First-principles data

[DFT-PBEsol] Ge2N2O (space group Cmc2_1), +2% [010] uniaxial strain: lattice constant a = 9.299 Å, lattice constant b = 5.899 Å, lattice constant c = 5.119 Å, density = 4.477 g/cm³, mean distance to the nearest neighbour = 1.790 Å, shortest distance from Ge to its first shell of neighbours = 1.766 Å [observed: Ge2N2O (Cmc21): a = 9.312, b = 5.755, c = 5.105 Å (time-of-flight neutron diffraction, on the paper's own axes)]
[rev-vdW-DF2] Nb3TeBr7 (space group P3m1), on the lattice of Nb3TeI7: mean electron mass = 2.19 electron masses